r2SCAN run on Al4P2AsSb (Pmm2), -3% biaxial strain in the (010) plane finished: average electron effective mass = 0.30 mₑ
rigid-ion Morse (force field) run on Ba4CaO5 (I4/mmm) finished: K0 = 61 GPa
GW (G0W0 from LDA) run on TiOF2 (P4/mmm) finished: theoretical bandgap = 4.17 eV [measured: TiOF2 (cubic, Pm-3m): band gap 2.97 eV (powder, UV-Vis diffuse reflectance)]
PBE+D3(BJ) run on Al2Se2ClBr (Pmm2), +2.4% biaxial strain in the (001) plane, other dimensions held finished: strain energy per atom = 10.05 meV/atom, average in-plane stress (tensile positive) = 2.932 GPa
LDA run on trigonal Nb₂HfN₃ (P3̄m1) finished: density of electronic states g(E) within roughly 0.2 eV on either side of the Fermi level = 0.419 states/eV per atom
B3LYP run on hexagonal cesium telluride (P6₃/mmc) finished: theoretical Eg^dir = 3.156 eV [measured: Cs2Te (Pnma): band gap 3.3 eV]
LDA run on trigonal ZnMg₃O₄ (P3m1) (remark: without LO-TO splitting) finished: maximum zone-center phonon frequency (no LO-TO splitting) = 659 cm^-1
PBEsol run on tetragonal Zn₂MnLa (P4/mmm), -2% axial strain in the [100] direction finished: magnetic moment per atom = 0.80 μB per atom
PBEsol run on rhombohedral TaPb₂LaO₆ (R3̄), ordered, space group R3̄, 64% unlike pairs finished: formation enthalpy = -2.32 eV per atom
PBE run on cubic Co₂CrNb₃B (Fd3̄m) finished: atomic volume = 13.7 A^3/atom
PBEsol run on K3TaNb2O9 (Cm) finished: formation enthalpy = -2.68 eV per atom
PBEsol run on GaInSSe, two-dimensional crystal finished: average in-plane Young's modulus Y2D = 63.75 N/m
CHGNet 0.3.0 (machine-learned potential) run on monoclinic VNb₂TaO₁₀ (Pm), -1% axial strain in the [100] direction finished: atomic volume = 13.9 A^3/atom
MACE-MPA-0 (machine-learned potential) run on hexagonal CoTiSi (P6̄2m), -3% axial strain in the [11̄00] direction finished: atomic volume = 12.8 A^3/atom
PBE+D3(BJ) run on LiHgB2C2 (P-3m1), at 2 GPa finished: density of electronic states g(E) within roughly 0.2 eV on either side of the Fermi level = 0.235 states/eV per atom
SevenNet-l3i5 (machine-learned potential) run on trigonal Ga₂NP (P3m1), -3% isotropic strain within the (0001) plane finished: strain energy per atom = 12.52 meV/atom, average in-plane stress (tensile positive) = -3.922 GPa
optB86b-vdW run on monoclinic AlB₂N₃ (Cm) finished: average electron effective mass = 0.96 mₑ
PBEsol run on InFe3O6 (R3), +2% biaxial strain in the (0001) plane, other dimensions held finished: magnetic moment per atom = 0.50 μB per atom
PBE+D3(BJ) run on monoclinic Hf₂P₃I₃ (Pm), -2% isotropic strain within the (001) plane finished: atomic volume = 28.2 A^3/atom
PBEsol+D3 run on orthorhombic barium germanate (remark: doubtful: it includes the strain energy of another functional's geometry) finished: E − E(Pm3̄m) = -68.21 meV/atom
PET-OMat-S (machine-learned potential) run on tetragonal Ni₆SiS₂ (I4mm) (remark: without LO-TO splitting) finished: maximum zone-center phonon frequency (no LO-TO splitting) = 442 cm^-1
PBE run on tetragonal lead zirconate (I4/m) finished: formation enthalpy = -2.46 eV per atom
PBE run on V₂Ta Laves phase (Fd3̄m) finished: density of electronic states g(E) within roughly 0.2 eV on either side of the Fermi level = 1.363 states/eV per atom
PBEsol run on rhombohedral Ge₃Si₃N₈ (R3), -1.5% isotropic strain within the (0001) plane finished: average electron effective mass = 0.38 mₑ